First-principles data

Crystal; Space group; Case; Functional; Result; experimental value
SbAsN6; R3; uniaxial [11-20] strain of +0.5%; r2SCAN; "unit cell dimension a 7.043 Å; cell parameter along the c axis 6.566 Å; crystallographic density D_x 4.939 g/cc; mean nearest-neighbour distance 1.579 Å; shortest center-to-vertex distance in the Sb coordination polyhedron 2.160 Å; longest Sb–neighbour distance in the first coordination sphere 2.164 Å"; -
LaYCo; Immm; at p = 2 GPa; r2SCAN; "unit cell dimension a 3.578 Å; b-axis lattice constant 7.075 Å; cell parameter along the c axis 11.81 Å; crystallographic density D_x 6.370 g/cc; mean nearest-neighbour distance 2.651 Å; shortest center-to-vertex distance in the Co coordination polyhedron 2.571 Å"; -
BaAl2S4 (barium thioaluminate); Cccm; -; r2SCAN; "unit cell dimension a 5.928 Å; b-axis lattice constant 11.02 Å; cell parameter along the c axis 11.06 Å; crystallographic density D_x 2.937 g/cc; mean nearest-neighbour distance 2.398 Å"; -
HfPtNiZn; F-43m; under biaxial strain of +1% in the (111) plane; r2SCAN; "unit cell dimension a 6.243 Å; crystallographic density D_x 13.59 g/cc; mean nearest-neighbour distance 2.652 Å; shortest center-to-vertex distance in the Ni coordination polyhedron 2.627 Å; longest Ni–neighbour distance in the first coordination sphere 2.729 Å; perpendicular strain ε_⊥ along the (111) normal -0.980 %"; -
ZrNbN2; P4/mmm; -; r2SCAN; "unit cell dimension a 3.180 Å; cell parameter along the c axis 4.503 Å; crystallographic density D_x 7.738 g/cc; mean nearest-neighbour distance 2.248 Å; shortest center-to-vertex distance in the N coordination polyhedron 2.248 Å; longest N–neighbour distance in the first coordination sphere 2.252 Å"; -
rocksalt hafnium nitride; -; under biaxial strain of +2% in the (111) plane; r2SCAN; "unit cell dimension a 4.562 Å; crystallographic density D_x 13.48 g/cc; mean nearest-neighbour distance 2.281 Å; shortest center-to-vertex distance in the Hf coordination polyhedron 2.281 Å; longest Hf–neighbour distance in the first coordination sphere 2.281 Å; perpendicular strain ε_⊥ along the (111) normal -1.604 %"; "unstrained HfN (Fm-3m): density = 14 g/cm³; unstrained HfN (fcc, Fm-3m): a = 4.52 Å"
AgCu2VSe4; P-42m; -; r2SCAN; "unit cell dimension a 5.614 Å; cell parameter along the c axis 6.081 Å; crystallographic density D_x 5.213 g/cc; mean nearest-neighbour distance 2.396 Å"; -
Cs5H3F2; C2/m; under biaxial strain of +1.2% in the (001) plane; r2SCAN; "unit cell dimension a 14.70 Å; b-axis lattice constant 4.433 Å; cell parameter along the c axis 10.70 Å; crystallographic density D_x 3.870 g/cc; mean nearest-neighbour distance 3.063 Å; shortest center-to-vertex distance in the Cs coordination polyhedron 3.028 Å"; -
ordered BaS0.25Se0.75; Cmmm; under biaxial strain of +1.2% in the (100) plane; r2SCAN; "unit cell dimension a 9.245 Å; b-axis lattice constant 13.34 Å; cell parameter along the c axis 4.717 Å; crystallographic density D_x 4.671 g/cc; mean nearest-neighbour distance 3.293 Å; shortest center-to-vertex distance in the Ba coordination polyhedron 3.268 Å"; -
Rb2KTcO4; I-4; -; r2SCAN; "unit cell dimension a 6.396 Å; cell parameter along the c axis 7.862 Å; crystallographic density D_x 3.841 g/cc; mean nearest-neighbour distance 2.168 Å"; -
Y2Co2RhGe; C2/m; -; PBEsol; "unit cell dimension a 8.264 Å; b-axis lattice constant 5.229 Å; cell parameter along the c axis 5.115 Å; crystallographic density D_x 8.223 g/cc; mean nearest-neighbour distance 2.595 Å; β (conventional cell) 120.6 deg"; -
CdZn3Se3Te; P3m1; +1.5% uniaxial strain along [11-20]; r2SCAN; "unit cell dimension a 4.134 Å; cell parameter along the c axis 13.77 Å; crystallographic density D_x 5.428 g/cc; mean nearest-neighbour distance 2.514 Å; shortest center-to-vertex distance in the Cd coordination polyhedron 2.630 Å; longest Cd–neighbour distance in the first coordination sphere 2.745 Å"; -
TiGeO4; C2221; -; PBEsol; "unit cell dimension a 7.925 Å; b-axis lattice constant 7.932 Å; cell parameter along the c axis 7.814 Å; crystallographic density D_x 2.495 g/cc; mean nearest-neighbour distance 1.752 Å"; -
Ag2CdGeSe3Te; Cm; under biaxial strain of +1.6% in the (010) plane; r2SCAN; "unit cell dimension a 8.712 Å; b-axis lattice constant 8.285 Å; cell parameter along the c axis 7.567 Å; crystallographic density D_x 5.630 g/cc; mean nearest-neighbour distance 2.526 Å; shortest center-to-vertex distance in the Te coordination polyhedron 2.616 Å"; -
TaNb2C3; P4/nmm; -; PBEsol; "unit cell dimension a 3.141 Å; cell parameter along the c axis 13.37 Å; crystallographic density D_x 10.14 g/cc; mean nearest-neighbour distance 2.210 Å"; -
MgI2 (magnesium iodide); R-3m; -; HSE06+D3; "unit cell dimension a 4.153 Å; cell parameter along the c axis 21.30 Å; crystallographic density D_x 4.354 g/cc; mean nearest-neighbour distance 2.915 Å"; MgI2 (P-3m1): density = 4.43 g/cm³ (298 K)
Ta2CoP; Amm2; -; PBEsol; "unit cell dimension a 3.470 Å; b-axis lattice constant 3.438 Å; cell parameter along the c axis 9.394 Å; crystallographic density D_x 13.39 g/cc; mean nearest-neighbour distance 2.372 Å"; -
HP1-silicon disulfide; -; at p = 2 GPa; HSE06+D3; "unit cell dimension a 6.042 Å; b-axis lattice constant 7.610 Å; cell parameter along the c axis 5.772 Å; crystallographic density D_x 2.384 g/cc; mean nearest-neighbour distance 2.115 Å; shortest center-to-vertex distance in the Si coordination polyhedron 2.113 Å"; SiS2 (Ibam) at ambient pressure: density = 2020 kg/m³ (298 K)
Sn3GeSe4; Cm; at 1.5 GPa; PBEsol; "unit cell dimension a 15.34 Å; b-axis lattice constant 3.780 Å; cell parameter along the c axis 10.90 Å; crystallographic density D_x 5.462 g/cc; mean nearest-neighbour distance 2.648 Å; shortest center-to-vertex distance in the Se coordination polyhedron 2.545 Å"; -
Mg3BN3; P63/mmc; -; HSE06; "unit cell dimension a 3.533 Å; cell parameter along the c axis 16.02 Å; crystallographic density D_x 2.412 g/cc; mean nearest-neighbour distance 1.737 Å; shortest center-to-vertex distance in the N coordination polyhedron 1.336 Å; longest N–neighbour distance in the first coordination sphere 2.040 Å"; a = 3.545, c = 16.035 Å (diffraction), density = 2.4 g/cm³ (hexagonal, Mg3BN3(I), low-pressure phase, calculated from lattice parameters)
PbHfO3 (lead hafnate); R3m; under biaxial strain of -2.25% in the (0001) plane; HSE06; "unit cell dimension a 5.700 Å; cell parameter along the c axis 7.381 Å; crystallographic density D_x 10.40 g/cc; mean nearest-neighbour distance 2.093 Å; shortest center-to-vertex distance in the Pb coordination polyhedron 2.445 Å; longest Pb–neighbour distance in the first coordination sphere 2.445 Å"; -
PbSi3CGe3; Amm2; -; r2SCAN; "unit cell dimension a 3.679 Å; b-axis lattice constant 8.295 Å; cell parameter along the c axis 10.09 Å; crystallographic density D_x 5.621 g/cc; mean nearest-neighbour distance 2.248 Å; shortest center-to-vertex distance in the Si coordination polyhedron 1.948 Å"; -
antifluorite dicalcium silicide; -; -; r2SCAN; "unit cell dimension a 7.168 Å; crystallographic density D_x 1.952 g/cc; mean nearest-neighbour distance 3.104 Å; average distance from Ca to its 4 nearest neighbors 3.104 Å"; Ca2Si (PbCl2 type, Pnma): density = 2.17 g/cm³
Zr2Ti3VO2; Imm2; uniaxial [010] strain of -2.4%; r2SCAN; "unit cell dimension a 4.646 Å; b-axis lattice constant 5.822 Å; cell parameter along the c axis 8.388 Å; crystallographic density D_x 5.986 g/cc; mean nearest-neighbour distance 2.127 Å; shortest center-to-vertex distance in the Zr coordination polyhedron 2.323 Å"; -
PtSiS; Pca21; at p = 15 GPa; r2SCAN; "unit cell dimension a 5.651 Å; b-axis lattice constant 5.727 Å; cell parameter along the c axis 5.601 Å; crystallographic density D_x 9.352 g/cc; mean nearest-neighbour distance 2.228 Å; shortest center-to-vertex distance in the S coordination polyhedron 2.177 Å"; -
Pb2SnS3; P-3m1; -; PBEsol; "unit cell dimension a 4.137 Å; cell parameter along the c axis 10.13 Å; crystallographic density D_x 6.959 g/cc; mean nearest-neighbour distance 2.913 Å"; -
InAsS; P21/m; -; PBEsol; "unit cell dimension a 3.957 Å; b-axis lattice constant 3.845 Å; cell parameter along the c axis 8.420 Å; crystallographic density D_x 5.759 g/cc; mean nearest-neighbour distance 2.546 Å; β (conventional cell) 93.24 deg"; -
Cu2CdGeSSe3; Cm; at p = 3 GPa; r2SCAN; "unit cell dimension a 7.956 Å; b-axis lattice constant 7.980 Å; cell parameter along the c axis 6.660 Å; crystallographic density D_x 5.656 g/cc; mean nearest-neighbour distance 2.326 Å; shortest center-to-vertex distance in the S coordination polyhedron 2.235 Å"; -
BaSnF6 (barium hexafluorostannate); Fm-3m; -; r2SCAN; "unit cell dimension a 9.119 Å; crystallographic density D_x 3.242 g/cc; mean nearest-neighbour distance 2.049 Å"; -
La2O3 (lanthanum oxide); R-3c; -; r2SCAN; "unit cell dimension a 6.251 Å; cell parameter along the c axis 15.63 Å; crystallographic density D_x 6.138 g/cc; mean nearest-neighbour distance 2.401 Å"; La2O3 (P-3m1): density = 6.58 g/cm³
Si4GeSn3; Cm; -; r2SCAN; "unit cell dimension a 8.343 Å; b-axis lattice constant 8.280 Å; cell parameter along the c axis 5.921 Å; crystallographic density D_x 4.394 g/cc; mean nearest-neighbour distance 2.488 Å; β (conventional cell) 90.15 deg"; -
Rb2LiIrBr6; P-3m1; -2.4% biaxial strain in the (11-20) plane; r2SCAN; "unit cell dimension a 7.287 Å; cell parameter along the c axis 6.288 Å; crystallographic density D_x 4.792 g/cc; mean nearest-neighbour distance 2.736 Å; shortest center-to-vertex distance in the Br coordination polyhedron 2.506 Å; longest Br–neighbour distance in the first coordination sphere 2.675 Å"; -